{"formula": "MgHgTe10", "sg": "C2/m", "xc": "PBE+SOC", "computed band gap [eV]": 0.00}
{"formula": "MoO3-II", "sg": "P2_1/m", "xc": "GW (G0W0 from PBE)", "computed band gap [eV]": 3.14, "experiment": "MoO3 (Pnma): optical gap 3.05 eV (direct edge, optical spectra)"}
{"formula": "MoTeSe", "sg": "R3m", "xc": "r2SCAN+rVV10", "computed band gap [eV]": 0.83}
{"formula": "PbTiS3", "sg": "R3m", "case": "+2% uniaxial strain along [11-20]", "xc": "DFT-LDA", "computed band gap [eV]": 0.00}
{"formula": "Pb3ZrTi2O9", "sg": "Pm", "case": "-1% [010] uniaxial strain", "xc": "GGA-PBE", "computed band gap [eV]": 2.09}
{"formula": "HfWCSi", "sg": "R3m", "case": "-3% (0001) biaxial strain", "xc": "DFT-LDA", "computed band gap [eV]": 0.00}
{"formula": "ordered ScGa0.5Al0.5O3", "sg": "P-6m2", "case": "at 4 gigapascals", "xc": "DFT-LDA", "computed band gap [eV]": 3.48}
{"formula": "NbSeS", "case": "nanosheet", "xc": "r2SCAN+SOC", "computed band gap [eV]": 0.00}
{"formula": "KSbO3", "sg": "Pnma", "xc": "GGA-PBE", "computed band gap [eV]": 0.18}
{"formula": "SnPd4Te5Se5", "sg": "P3m1", "case": "-2.25% [1-100] uniaxial strain", "xc": "r2SCAN+rVV10", "computed band gap [eV]": 0.00}
{"formula": "ordered In0.25Ga0.75Se", "sg": "Cm", "case": "(100) plane strained biaxially by +1.6%, remaining dimensions unchanged", "xc": "optB88-vdW", "computed band gap [eV]": 0.35}
{"formula": "marcasite FeS2", "sg": "Pnnm", "case": "+1.5% (001) biaxial strain", "xc": "HSE", "computed band gap [eV]": 2.00}
{"formula": "LaScO3", "sg": "P6_3/mmc", "case": "uniaxial [0001] strain of +3%, laterally clamped", "xc": "r2SCAN+rVV10", "computed band gap [eV]": 3.65, "experiment": "unstrained LaScO3 (Pnma): band gap 6.0 eV (onset of optical conductivity)"}
{"formula": "Ba3ZrTi2O9", "sg": "Pmm2", "case": "at 16 gigapascals", "xc": "HSE", "computed band gap [eV]": 3.57}
{"formula": "InVO4", "sg": "P-42_1m", "case": "with the lattice vectors of GaVO4", "xc": "DFT-LDA", "computed band gap [eV]": 0.76}
{"formula": "B1 AlN", "xc": "HSE06+D3(BJ)", "computed band gap [eV]": 6.04, "experiment": "AlN (2H, P63mc): band gap 6.2 eV (direct)"}
{"formula": "AgCu2Bi", "sg": "F-43m", "xc": "RPBE", "computed band gap [eV]": 0.00}
{"formula": "GaBiO2Te", "sg": "I4mm", "case": "on the lattice of ScBiO2Te", "xc": "GGA-PBE", "computed band gap [eV]": 0.00}
{"formula": "CuGeSSe", "sg": "Pmn2_1", "xc": "rev-vdW-DF2", "computed band gap [eV]": 0.00}
{"formula": "GeSb2Se2Te2", "case": "sheet, +1.5% biaxial strain in its plane", "xc": "GGA-PBEsol", "computed band gap [eV]": 0.35}
{"formula": "RbInZr2O6", "sg": "I-42m", "case": "at 4 GPa", "xc": "DFT-LDA", "computed band gap [eV]": 2.06}
{"formula": "ordered PbSe0.5Te0.5", "sg": "R-3m", "xc": "MS2", "computed band gap [eV]": 0.52, "experiment": "PbSe0.5Te0.5 (alloy, Fm-3m): band gap 0.3 eV (300 K, optical gap)"}
{"formula": "Cs2HfF6", "sg": "P-3m1", "xc": "GGA-PBEsol", "computed band gap [eV]": 7.44}
{"formula": "BaPbZr2O6", "sg": "Pmm2", "case": "+1% [001] uniaxial strain", "xc": "GGA-PBE", "computed band gap [eV]": 3.37}
{"formula": "ZrPbS", "sg": "P4/nmm", "case": "at 1 GPa", "xc": "GGA-PBEsol", "computed band gap [eV]": 0.00}
{"formula": "CoCuAl", "sg": "Pm", "xc": "PBE+D2", "computed band gap [eV]": 0.00}
{"formula": "ReO3-type WO3", "xc": "HSE06@PBE", "computed band gap [eV]": 2.17, "experiment": "WO3 (P21/c): band gap 2.7 eV"}
{"formula": "ordered MgSn0.5Si0.5N2", "sg": "C2", "xc": "HSE06@PBE", "computed band gap [eV]": 3.45}
{"formula": "Fe2CoPd2Ni", "sg": "Amm2", "case": "+1.5% [010] uniaxial strain", "xc": "GGA-PBE", "computed band gap [eV]": 0.00}
{"formula": "Ba3ZrSn2O9", "sg": "P4/mmm", "xc": "r²SCAN", "computed band gap [eV]": 2.23}
{"formula": "HfTiSi2", "sg": "P21/m", "xc": "WC", "computed band gap [eV]": 0.00}
{"formula": "GeTe", "case": "nanosheet, ε_biax = -1% in plane", "xc": "WC", "computed band gap [eV]": 0.45}